First-principles data

| compound | space group | system | method | remark | calculated band-gap energy [eV] | measured |
|---|---|---|---|---|---|---|
| trigonal MgNi$_{2}$Si$_{2}$Y | P-3m1 | (11-20) surface, 6.0-Å-thick slab | LDA | - | 0.00 | - |
| orthorhombic La$_{3}$Pd | Pnma | (100) surface, 10.8-Å-thick slab | HISS | - | 0.00 | - |
| hexagonal Au$_{2}$In$_{3}$PtY$_{3}$ | P-62m | (10-10) surface, 6.6-Å-thick slab | r2SCAN | - | 0.00 | - |
| tetragonal Br$_{2}$Cl$_{4}$Rb$_{2}$V | I4/mmm | (100) surface, 10.6-Å-thick slab | HISS | - | 2.58 | - |
| hexagonal CuGeSr | P6$_{3}$/mmc | (11-20) surface, 6.2-Å-thick slab | HSE06 | - | 0.00 | - |
| orthorhombic La$_{4}$Pd$_{3}$Pt | Pmm2 | - | HSE06 | - | 0.00 | - |
| cubic BaO$_{4}$Pd$_{3}$ | Pm-3n | - | HSE06 | doubtful | 0.24 | - |
| orthorhombic Ag$_{4}$Ge$_{2}$Sr | Cmmm | (100) surface, 11.0-Å-thick slab | HISS | - | 0.00 | - |
| rhombohedral I$_{6}$Na$_{2}$Tc | R-3 | - | LDA | - | 0.00 | - |
| hexagonal AuPSr | P-6m2 | (11-20) surface, 4.3-Å-thick slab | r2SCAN | - | 0.75 | - |
| KScSe$_{2}$ | - | thin film exposing the (11-20) face, thickness ≈ 14 Å, indices referred to the ordered cell, Ag substituted for the outermost K | r2SCAN | - | 1.63 | - |
| Pd2In | Pnma | (010) surface, 6.3 Å film | r2SCAN | - | 0.00 | - |
| HgZnTe2 | I-42d | - | HSE06 | - | 0.95 | - |
| orthorhombic BeGeN$_{2}$ | Pna2$_{1}$ | (100) surface, 5.1-Å-thick slab | HISS | - | 3.98 | bulk BeGeN2 (Pmc21): band gap = 4.9 eV (powder, diffuse reflectance) |
| WNiSi | - | (001) film, about 10 Å thick (on the ordered crystal's own axes), with Ti for the outermost W | HSE06 | - | 0.00 | - |
| CoPdNi4 | P3m1 | (11-20) surface, 5.1 Å film | HSE06 | - | 0.00 | - |
| monoclinic NbSe$_{8}$Sn$_{2}$Zr | Pm | - | LDA | - | 0.00 | - |
| tetragonal InPd$_{7}$Sb$_{2}$ | I4/mmm | - | PBEsol | - | 0.00 | - |
| TiPt2Cu | P4/mmm | (110) surface, 11.4 Å film | HSE06 | - | 0.00 | - |
| Ti2Ta4Nb | P-1 | - | vdW-DF3-opt2 | - | 0.00 | - |
| Hf2FePdSb2 | I-42d | - | DD-r2SCANH+SOC | - | 1.18 | - |
| orthorhombic Nb$_{2}$S$_{8}$TaW | Pmm2 | - | HSE06+D3(BJ) | - | 0.00 | - |
| monoclinic In$_{3}$La$_{2}$Rh$_{2}$ | C2/m | (100) surface, 9.4-Å-thick slab | HSE06 | - | 0.00 | - |
| monoclinic ordered Ta$_{0.5}$Nb$_{0.5}$As$_{0.5}$P$_{0.5}$ | Cm | - | HSE06 | - | 0.00 | - |